DFT results

KCu$_{4}$Se$_{3}$ [P4/mmm, #123] by r²SCAN → theoretical electronic band gap 0.00 eV [measured: band gap = 0 eV (metallic, no gap)]